Computed values

## Cr5Mo3 in P4/mmm, tetragonal
PBEsol results
Voigt–Reuss–Hill shear modulus: 112.2 GPa
Young's modulus (Voigt–Reuss–Hill average): 296.5 GPa
second-order elastic constant C11: 481.2 GPa
second-order elastic constant C12: 162.2 GPa
second-order elastic constant C13: 177.3 GPa
second-order elastic constant C33: 484.1 GPa

## Zn2AgMg in I4/mmm, tetragonal
LDA results
DOS within ~0.2 eV of E_F: 0.228 states/eV per atom
mean Fermi velocity ⟨v_F⟩: 10.89 10⁵ m/s

## AgMgAsO4 in Cmcm, orthorhombic
r²SCAN+D3(BJ) results
remark: doubtful
hole effective mass (harmonic mean over directions): 2.413 m0

## Co2TaMg in P4/mmm, tetragonal, -0.8% biaxial strain in the (001) plane
r²SCAN results
lowest ω_opt(Γ) (< 0 if imaginary): 155.0 cm^-1

## half-Heusler PtTiGe, +1.6% biaxial strain in the (001) plane, other dimensions held
PBEsol results
theoretical band gap E_g: 0.82 eV

## InBaBO3F2 in P6_3/m, hexagonal
HSE06 results
effective mass of electrons: 0.50 m0

## Ga2Sc6N in Fm-3m, cubic
r²SCAN results
crystal density: 4.140 g/cm3
mean NN distance: 2.376 Å
a-axis lattice constant: 8.789 Å
mean distance between the nitrogen site and the 6 closest atoms: 2.167 Å

## MgZnS2 in I-42d
mBJ results
theoretical direct band gap: 4.308 eV

## GaMg2Si in Amm2, orthorhombic, -1.5% uniaxial strain along [100]
SevenNet-l3i5 (machine-learned potential) results
total energy per atom referenced to zero strain: 0.750 meV atom⁻¹
σ (uniaxial, tension positive): -0.814 GPa

## CuLuSi in P6_3mc, hexagonal
PET-MAD-S 1.6 (machine-learned potential) results
remark: doubtful
E_form: -0.69 eV per atom

## GaIn2Sc2La in I4/mmm, tetragonal
vdW-DF-cx results
remark: doubtful: it includes the strain energy of another functional's geometry
E_form: -0.52 eV per atom

## gold monoiodide (AuI) in P-3m1, trigonal
rVV10 results
theoretical band gap E_g: 0.00 eV

## K3F2Br in Immm, orthorhombic, +4.5% uniaxial strain along [100]
SevenNet-0 (machine-learned potential) results
lowest ω_opt(Γ) (< 0 if imaginary): 42.97 cm^-1

## Y4ZrAl5 in P4/mmm
PBEsol results
cell volume per atom: 21.9 Å^3/atom

## Sn3ZrS7Se in P3m1, trigonal, +1.12% shear strain between [11-20] and [1-100]
r²SCAN50 results
theoretical band gap E_g: 3.81 eV

## CsSbTe2 in R3m, rhombohedral
PBEsol results
second-order elastic constant C33: 51.34 GPa
second-order elastic constant C44: 17.51 GPa
ν_VRH: 0.279
polycrystalline longitudinal elastic wave velocity v_l: 2.914 km s⁻¹
S-wave velocity of the polycrystalline material: 1.614 km s⁻¹
Debye temperature from elastic constants: 158.9 K

## ordered In0.75Ga0.25As in P-4m2, tetragonal, +1.5% biaxial strain in the (110) plane, other dimensions held
BEEF-vdW results
theoretical band gap E_g: 0.00 eV
experimental value: unstrained In0.75Ga0.25As (alloy, F-43m): band gap 0.57 eV (12 K, band-to-band photoluminescence peak)

## MgBaSe2 in P6_3/mmc, hexagonal
HSE06 results
cell volume per atom: 27.4 Å^3/atom

## Al3B3As4Sb2 in P3m1, trigonal, +0.75% biaxial strain in the (0001) plane
r²SCAN+SOC results
cell volume per atom: 20.2 Å^3/atom

## Ba2CuS3 in Immm
HSE06 results
compression modulus: 48 GPa

## InHgAgSe3 in Cm, monoclinic
HSE06 results
theoretical band gap E_g: 0.33 eV

## ordered CsK0.5Rb0.5AuP in Pm, monoclinic, at 4 GPa
r²SCAN results
cell volume per atom: 28.4 Å^3/atom

## Ni2C in Pnnm
LDA results
theoretical band gap E_g: 0.00 eV

## dicobalt silicide (Co2Si) in Fm-3m, cubic, +2% biaxial strain in the (001) plane, other dimensions held
HSE06 results
remark: without LO-TO splitting
top zone-centre optical mode: 423 cm^-1